{"compound": "rhombohedral Sc2GeO4", "space_group": "R-3m", "method": "DFT-LDA", "volume [Å³ per atom]": 14}
{"compound": "Ta4WMoPt2", "space_group": "Amm2", "method": "GGA-PBEsol", "density of states within about 0.2 eV of the Fermi level [states/eV per atom]": 0.767, "shear modulus (Hill average) [GPa]": 79.55, "Young's modulus (Hill average) [GPa]": 215.9, "Poisson's ratio (Hill average)": 0.357, "longitudinal speed of sound in a polycrystal [km/s]": 4.517, "transverse speed of sound in a polycrystal [km/s]": 2.128}
{"compound": "Mn3Si", "space_group": "Pm-3n", "method": "r²SCAN-L", "remark": "doubtful", "volume [Å³ per atom]": 11, "lab value": "Mn3Si (Fm-3m): volume = 11.71 Å³/atom (diffraction)"}
{"compound": "MgCu2Ga", "space_group": "P4/mmm", "system": "+3.6% shear strain between [100] and [001]", "method": "r²SCAN", "mean distance to the nearest neighbour [Å]": 2.595, "shortest distance from Ga to its first shell of neighbours [Å]": 2.595, "longest distance from Ga to its first shell of neighbours [Å]": 2.879}
{"compound": "tetragonal MgAg2Cu", "space_group": "I4/mmm", "method": "PET-OMAD-S (machine-learned potential)", "remark": "without LO-TO splitting", "highest zone-center phonon [cm⁻¹]": 272}
{"compound": "orthorhombic SrCaMgBiSb", "space_group": "Cmc21", "method": "PET-OMAD-S (machine-learned potential)", "formation energy [eV per atom]": -0.9}
{"compound": "orthorhombic NbIrCuPt", "space_group": "Pmmm", "method": "HSE", "density of states within about 0.2 eV of the Fermi level [states/eV per atom]": 0.655, "mean Fermi velocity [10⁵ m/s]": 4.065}
{"compound": "monoclinic Sr3Al2As3P", "space_group": "C2", "system": "uniaxial strain ∥ [100]: -2.4%", "method": "r²SCANh", "computed band gap [eV]": 2.1}
{"compound": "cubic Mg3BeSe4", "space_group": "P-43m", "method": "GGA-PBEsol", "volume [Å³ per atom]": 24}
{"compound": "La4SnGe3", "space_group": "Cm", "method": "SevenNet-l3i5 (machine-learned potential)", "transverse speed of sound in a polycrystal [km/s]": 1.807, "elastic Debye temperature [K]": 197.5}
{"compound": "MoRu2", "space_group": "I4/mmm", "method": "GGA-PBEsol", "volume [Å³ per atom]": 14}
{"compound": "cubic Cs2SrCdCl6", "space_group": "Fm-3m", "system": "(110) in-plane biaxial strain of +1.6%, no out-of-plane cell relaxation", "method": "r²SCAN+D4", "energy relative to the unstrained cell [meV/atom]": 3.284, "mean in-plane stress, positive in tension [GPa]": 0.981}